First-principles data

Compound	Symmetry	System	Theory	Remark	Result	expt.
trigonal Mg2ZnO3(10-10) surface	P-3m1	10.4 Å thin film	hybrid DFT (HSE06)	-	theoretical electronic band gap 1.19 eV	-
tetragonal YSc2InN4	I4/mmm	-	DFT (r2SCAN)	-	a-axis length 4.668 Å; c 9.250 Å	-
GeSiO4	Cc	(010) surface, 8.9 Å film	DFT-PBE	-	theoretical electronic band gap 4.04 eV	-
ε-Ag3Sn(100) surface	-	7.2 Å thin film	DFT-PBEsol	-	surface energy σ 0.80 J m-2	-
orthorhombic Sb2Se3	Pnma	atomically thin sheet, 2 layers thick	PBE+rVV10L	-	valence band maximum below the vacuum level 4.99 eV	Sb2Se3 (orthorhombic, Pbnm setting, Pnma): ionisation energy 5.13 eV ((100) face, XPS valence band edge and secondary electron cut-off)
trigonal IrCo3Ru2(10-10) surface	P-3m1	6.8 Å thin film	DFT-PBEsol	-	⟨dNN⟩ 2.453 Å; geometric slab thickness excluding atomic radii 5.858 Å; min. internuclear distance 2.366 Å	-
orthorhombic TiAl(110) surface	Pmmm	4.7 Å thin film	AM05	-	electronic density of states near the Fermi level (within about 0.2 eV) 1.284 states/eV per atom	-
trigonal MgSiN2	P3m1	C substituting for N (CN) (3-fold site), 1 of 18 replaced	AM05	doubtful: the moment doesn't fit the electron count, so bands are partly filled on this k-mesh	total magnetic moment per cell 0.776 μB; largest single-site spin moment (m_max) 0.079 μB	-
trigonal Sn4S5Se3	P3m1	Sb substituting for Sn (SbSn) (site 2 of 4), 1 of 12 replaced	PBE+D3(BJ)	-	ΔE_sub 0.93 eV	-
orthorhombic Mg6CuSb	Amm2	-	DFT (r2SCAN)	-	electronic density of states near the Fermi level (within about 0.4 eV) 0.308 states/eV per atom	-
orthorhombic ZrSi2(110) surface	Fddd	6.6 Å thin film	DFT (r2SCAN)	-	electronic density of states near the Fermi level (within about 0.2 eV) 0.533 states/eV per atom	-
orthorhombic Ti2Mo2CN(100) surface	Imm2	6.3 Å thin film	DFT-PBE	-	workfunction 3.81 eV	-